DFT results

HSE06 predicts that RbKO (P4/nmm) has a calculated minimum vertical band gap of 2.808 eV.
HSE06 predicts that cubic perovskite CsCdF3 (Pm-3m) (-2.4% biaxial strain in the (001) plane, other dimensions held) has a calculated minimum vertical band gap of 7.065 eV.
PBEsol0 predicts that zinc germanium dinitride (R3m) (+1.6% biaxial strain parallel to (0001), zero out-of-plane strain) has a calculated minimum vertical band gap of 0.969 eV. Measurements on unstrained ZnGeN2 (Pna21) find a band gap of 3.2 eV (powder, diffuse reflectance at room temperature).
HSE06 predicts that ordered GeS0.5Te0.5 (Cm) (+1.2% [100] uniaxial strain) has a calculated minimum vertical band gap of 1.026 eV.
r²SCAN predicts that Mg3Pb5S7Se (R3m) ((0001)-plane biaxial strain: +1.6%) has a calculated minimum vertical band gap of 1.018 eV.
HSE06@PBE gives Li2TaNbO6 (R3) a calculated minimum vertical band gap of 5.560 eV.
AM05 gives Mg4S2SeTe (P3m1) a calculated minimum vertical band gap of 1.490 eV.
HSE06@PBE gives CdZnSnO4 (Imma) (+1.6% biaxial strain in the (010) plane) a calculated minimum vertical band gap of 1.967 eV.
PBEsol gives ordered Sn0.5Si0.5O2 (Cmmm) (+2% biaxial strain parallel to (001), zero out-of-plane strain) a calculated minimum vertical band gap of 1.616 eV.
HSE06 gives LaZrNO2 (I212121) a calculated minimum vertical band gap of 3.689 eV. When LaZrNO2 (Pnma) is measured, the band gap is 2.8 eV.
PBE+U predicts that SnGeTi2O8 (Pmmm) (-0.8% [001] uniaxial strain) has a calculated minimum vertical band gap of 1.747 eV.
PBEsol0 predicts that aurous oxide in the cuprite structure has a calculated minimum vertical band gap of 1.951 eV.
LDA predicts that In2AlGaSSe3 (P3m1) has a calculated minimum vertical band gap of 0.445 eV.
PBE predicts that GaBAsSb (R3m) has a calculated minimum vertical band gap of 0.717 eV.
r2SCAN0 gives K2CdZnP2 (P-6m2) (on the lattice of K2CdZnAs2) a calculated minimum vertical band gap of 1.643 eV.
HSE06@PBE gives PbZr3O4Cl6 (Fm-3m) (12 GPa) a calculated minimum vertical band gap of 3.149 eV.
PBE gives a sheet of Bi2Te3 a calculated minimum vertical band gap of 1.226 eV.
GW (G0W0 from PBE) gives ordered MoS1.75Se0.25 (Pm) ((001)-plane biaxial strain: -4.5%) a calculated minimum vertical band gap of 1.327 eV.
HSE06@PBE predicts that GaAl2N3 (Cm) (uniaxial [100] strain of -3.6%, laterally clamped) has a calculated minimum vertical band gap of 4.679 eV. When GaAl2N3 (alloy, P63mc) is measured, the band gap is 4.87 eV (film, optical transmittance and reflectance).
HSE06@PBE predicts that InAlPSb (R3m) has a calculated minimum vertical band gap of 0.741 eV.
rSCAN gives BaSrZr2O6 (P4/mmm) a calculated minimum vertical band gap of 4.134 eV.
GW (G0W0 from PBE) gives h-boron nitride (P63/mmc) (-3% [1-100] uniaxial strain) a calculated minimum vertical band gap of 5.190 eV. In experiments on BN (hexagonal (layered), P63/mmc), the smallest direct gap is 6.42 eV (film, 300 K, photocurrent excitation spectroscopy).
GW (G0W0 from PBE) predicts that ScAlP2 (P3m1) (1 GPa) has a calculated minimum vertical band gap of 2.705 eV.
HSE06@PBE predicts that As2O2Te (R3m) has a calculated minimum vertical band gap of 0.871 eV.